DFT results

PBE predicts that monoclinic lithium metazirconate has a lattice parameter along the a axis of 5.446 Å, a lattice constant b of 9.076 Å and a lattice parameter c of 5.451 Å. Experiment gives it a = 5.427, b = 9.031, c = 5.423 Å (powder X-ray diffraction, on the paper's own axes).

PBE predicts that the (11-20) ZnGeCSe surface (R3m) (3.5 Å thick film) has a theoretical band-gap energy of 1.6 eV.

PBE+D3(BJ) gives a neutral Mg interstitial in h-MgO (P63/mmc) (32-atom cell) (remark: doubtful) a net spin magnetisation per cell of 0.286 μB and a largest on-site spin moment of 0.034 μB.

HSE06 gives ordered Sc0.5Ga0.5N (R-3m) a theoretical largest energy gap near the Fermi level of 2.647 eV and a theoretical energy gap between occupied and unoccupied states of 2.647 eV.

PBEsol predicts that the (010) Ge3STe2 surface (Cm) (4.0 Å thick film) has a mean nearest-neighbor separation of 2.592 Å, a slab thickness between the outermost nuclei of 2.343 Å and a min. internuclear distance of 2.408 Å.

PBE predicts that the (010) ordered TaAs0.5P0.5 surface (Imm2) (3.4 Å thick film) has an electron affinity (EA) of 4.7 eV.

r²SCAN gives a neutral Al-on-In antisite in InAlPSb (Pmm2) (32 atoms per supercell, pure elements as reference) a formation energy E_f of -0.3 eV.

LDA gives a neutral Zr vacancy in ZrTiS4 (P21/m) (24-atom cell, from the pure elements) (remark: doubtful: it includes the strain energy of another functional's geometry) a formation energy E_f of 6.7 eV.

r²SCAN predicts that the (110) chalcopyrite cadmium germanium diphosphide surface (I-42d) (6.1 Å thick film) has a mean nearest-neighbor separation of 2.340 Å, a slab thickness between the outermost nuclei of 4.867 Å and a min. internuclear distance of 2.204 Å.

PBE predicts that a neutral Sc monovacancy (site 3 of 3) in Sc2AlN3 (P2/m) (24-site supercell) has an average displacement of first-nearest-neighbor atoms away from the defect site of 0.072 Å and a max. displacement of host atoms of 0.139 Å.

LDA gives a two-dimensional crystal of GST-124 (R3m) (1-layer slab) a theoretical band-gap energy of 0.4 eV.

PET-OMat-S (machine-learned potential) gives Li4CaMgSi2 (R3m) a Voigt–Reuss–Hill shear modulus of 20.88 GPa, a VRH Young's modulus of 51.18 GPa, an elastic stiffness constant C11 of 83.57 GPa, an elastic stiffness constant C12 of 14.23 GPa, an elastic stiffness constant C13 of 19.10 GPa and an elastic stiffness constant C33 of 32.42 GPa.

r2SCAN+D3(BJ) predicts that a (110)-oriented film of gallium(III) nitride (about 10 Å thick, with indium in place of the outermost gallium) has an electron affinity (EA) of 4.3 eV.

rev-vdW-DF2 predicts that a two-dimensional crystal of ordered InTe0.5Se0.5 (Cm) (1-layer slab) has a direction-averaged hole mass mh (harmonic mean) of 3.452 m_e.

MACE-MPA-0 (machine-learned potential) predicts that C replacing N (next to 4 Ge) in ordered Ge2.5Si0.5N4 (R-3m) (1 out of 16) has a substitution energy E_sub of 2.5 eV.

LDA gives GaSiGe2 (P1) a lattice parameter along the a axis of 5.512 Å, a lattice constant b of 7.048 Å and a lattice parameter c of 7.055 Å.

LDA predicts that YScAl2N4 (Cmmm) (remark: doubtful: it includes the strain energy of another functional's geometry) has a mixing energy relative to YSc3N4 and YAl3N4 in the Cmmm structure of 167.6 meV atom⁻¹.

PBE+D3(BJ) gives a two-dimensional crystal of Zr2S2SeTe (Pm) (1-layer slab) a cleaving energy of 0.4 J/m^2.

HSE06 predicts that Si replacing Sc in a sheet of ScTeCl (biaxial strain ε∥ = +1%, Si doping level 14.3%) (remark: doubtful) has an electron affinity (EA) of 3.7 eV.

r2SCAN+rVV10 predicts that a two-dimensional crystal of GeBi2Te4 (R-3m) (2 layers thick) has a theoretical band-gap energy of 0.8 eV. When bulk GeBi2Te4 (R-3m) is measured, the band gap is 0.2 eV.

LDA gives a two-dimensional crystal of ordered GaTe0.5Se0.5 (P-3m1) (1-layer slab) (remark: doubtful) an E_vac − E_VBM of 5.5 eV.

PBEsol gives a neutral Te monovacancy (site 2 of 4) in Zn3STe2 (P3m1) (36 atoms per supercell, pure elements as reference) a formation energy E_f of 2.9 eV.

r2SCAN+rVV10 predicts that a sheet of HfTeS2 (P21/m) (1 layer) (remark: doubtful) has a D(E) averaged from about 0.2 eV below to about 0.2 eV above EF of 0.095 states/eV per atom.

PET-OMAD-S (machine-learned potential) gives PtPdSi2 (Pmc2_1) an E_form of -0.7 eV/atom.